Hf$_5$NbRu$_6$ (space group Immm)
functional: r²SCAN
mean atomic volume: 16.6 Å³/atom

Sc5HfNi6 (space group Immm)
functional: r²SCAN
mean atomic volume: 15.7 Å³/atom

CsPbI$_2$Br (space group I4/mcm)
functional: r2SCAN+rVV10
mean atomic volume: 45.9 Å³/atom
measured: CsPbI2Br (P21/m): volume = 48.16 Å³/atom (295 K, diffraction)

V$_{12}$Al$_3$As (space group Pmmm)
functional: r²SCAN
mean atomic volume: 13.7 Å³/atom

K$_2$PbUO$_6$ (space group Fm$\bar{3}$m)
functional: r²SCAN
mean atomic volume: 15.2 Å³/atom

Sc$_2$Zn$_3$In$_3$ (space group Pm)
functional: r²SCAN
mean atomic volume: 19.4 Å³/atom

BaTaN2 (space group Cmce)
functional: r²SCAN
mean atomic volume: 18.8 Å³/atom

BaGe (space group Cmcm)
functional: r²SCAN
mean atomic volume: 33.1 Å³/atom
measured: volume = 32.45 Å³/atom (diffraction)

C12H18Cl2N2PdS (space group P-1)
functional: r2SCAN+rVV10
mean atomic volume: 9.9 Å³/atom

Ag$_3$Sb$_2$F$_{18}$ (space group P2$_1$/c)
functional: r2SCAN+rVV10
mean atomic volume: 13.5 Å³/atom

NaCu4(AsO4)3 (space group C2/c)
functional: r²SCAN
mean atomic volume: 12.1 Å³/atom
measured: volume = 12.02 Å³/atom (diffraction)

Ba2YbUO6 (space group P-1)
functional: r2SCAN+U
mean atomic volume: 16.2 Å³/atom

CuAuZn3 (space group P21/m)
functional: r²SCAN
mean atomic volume: 14.5 Å³/atom

Ru$_2$MnGe (space group P4/mmm)
functional: r²SCAN
mean atomic volume: 13.3 Å³/atom

Ce4Pd10In21 (space group C2/m)
functional: r²SCAN
mean atomic volume: 21.5 Å³/atom
measured: volume = 21.08 Å³/atom (diffraction)

Pt$_2$Sn$_5$ (space group R$\bar{3}$m)
functional: r²SCAN
mean atomic volume: 23.8 Å³/atom